Calculated properties

1. MgTaNbO₆ (#102), neutral vacancy on the Ta sublattice (V_Ta), 36-atom supercell, referenced to the pure elements: PET-OMat-S (machine-learned potential) defect formation energy 17.04 eV
2. SnGe2O6 (C2/c), Bi substituting for Sn, 1 in 4: r2SCAN net spin moment of the cell 1 μB, largest spin moment on one atom 0.185 μB
3. InAl₂As₃(100) surface (#119), 4.1 Å thick layer: revPBE (remark: doubtful: it includes the strain energy of another functional's geometry) surface energy 0.45 J/m2
4. ZrSi2-type hafnium disilicide(001) surface, 9.1 Å thick layer: PBEsol mean distance to the nearest neighbour 2.526 Å, distance between the film's outermost nuclei 7.550 Å, shortest distance between two atoms 2.375 Å
5. MoAsBr (#160), atomically thin sheet, layer count 2: PBE+D3(BJ) theoretical band gap 0.00 eV
6. Hf₂SSeTe₂ (#156), neutral F interstitial (Fᵢ), calculated in a cell of 24 atoms: LDA density of states within about 0.4 eV of the Fermi level 0.195 states/eV per atom
7. ordered Mg₀.₄Cd₀.₆Te (#8), neutral Mg interstitial (Mgᵢ), calculated in a cell of 30 atoms: HSE06@PBE theoretical widest gap near the Fermi level 0.872 eV, theoretical gap between filled and empty levels 0.872 eV; vs experiment: Mg0.4Cd0.6Te (alloy, F-43m): band gap = 2.35 eV (film, 5 K)
8. Ni2ZnGa (P4/mmm): PBEsol (remark: without LO-TO splitting) top optical phonon 234 cm-1
9. Ag2CuAl9 (P4/mmm): r2SCAN lattice constant a 3.985 Å, lattice constant c 11.97 Å
10. Ti4NbRuC3N3 (Pm): PBEsol volume 9.9 Å³/atom
11. CaCdGeP2 (P63mc), (11-20) surface, 5.9 Å film: r2SCAN (remark: doubtful: it includes the strain energy of another functional's geometry) surface energy 0.73 J/m2
12. TaNb₂BiO₁₀ (#38), neutral vacancy on the O sublattice (V_O) (site 3 of 6), calculated in a cell of 28 atoms: PBEsol theoretical widest gap near the Fermi level 1.542 eV, theoretical gap between filled and empty levels 1.542 eV
13. ordered FeSn₀.₅Ge₀.₅ (#187): PET-OMat-S (machine-learned potential) volume 16.3 Å³/atom
14. Sn₄Si₃GeO₁₆ (#71): MACE-MPA-0 (machine-learned potential) bulk modulus 216 GPa
15. ordered WGe₀.₅Si₁.₅(010) surface (#38), 4.6 Å thick layer: LDA (remark: doubtful: it includes the strain energy of another functional's geometry) surface energy 2.47 J/m2
16. WN (tungsten mononitride) (#186), (101̄0) slab, 7.5 Å thick layer: PBEsol work function 4.44 eV; vs experiment: WN (phase not stated): work function = 5 eV